When AlB2-type NbB₂ [P6/mmm] (+1.5% shear deformation between [112̄0] and [0001]) is calculated with HSE06, the calculated electronic band gap is 0.00 eV. In the lab, unstrained NbB2 (AlB2 type, P6/mmm) shows a band gap of 0 eV (a metal, no gap).
We ran HSE06 on TiCr2Pt9 [P4/mmm] and found that its calculated electronic band gap is 0.00 eV.
When CBr4 [I-42m] (at 3 GPa) is calculated with HSE06+D3, the calculated electronic band gap is 3.65 eV.
When PtCo₂Fe₅ [R3m] is calculated with HSE06, the calculated electronic band gap is 0.00 eV.
When ordered Zr₀.₇₅Ti₀.₂₅S₂ [R3̄m] (under 4 GPa) is calculated with LDA, the calculated electronic band gap is 0.00 eV.
When infinite-layer SrCuO2 [P4/mmm] (-3.6% biaxial strain in the (100) plane, other dimensions held) is calculated with LAK, the calculated electronic band gap is 0.00 eV. In the lab, SrCuO2 (Cmcm) shows an optical gap of 1.42 eV (roughly, for light polarised along the Cu–O chains, at 300 K, by optical absorption and photoreflectance, on a single crystal).
When InGa₂Ni₆ [C2/m] (with the lattice vectors of Ni₆Ga₂Al) is calculated with PBEsol, the calculated electronic band gap is 0.00 eV.
We ran optB88-vdW on Zn₄Ru₂Y₃ [C2/m] and found that its calculated electronic band gap is 0.00 eV.
When ZnSe (initialized in the R3m phase) is calculated with PBEsol, the calculated electronic band gap is 1.24 eV. In experiments on it, the band gap is 2.6 eV (300 K).
We ran r²SCANh on SnIBr₂ [C2/m] and found that its calculated electronic band gap is 2.89 eV.
We ran vdW-DF-cx on Fe₄O₅ [Cmcm] (remark: not the ground state) and found that its calculated electronic band gap is 0.00 eV.
We ran HSE06 on Pb₂Au₂CaSr [P3̄m1] and found that its calculated electronic band gap is 0.00 eV.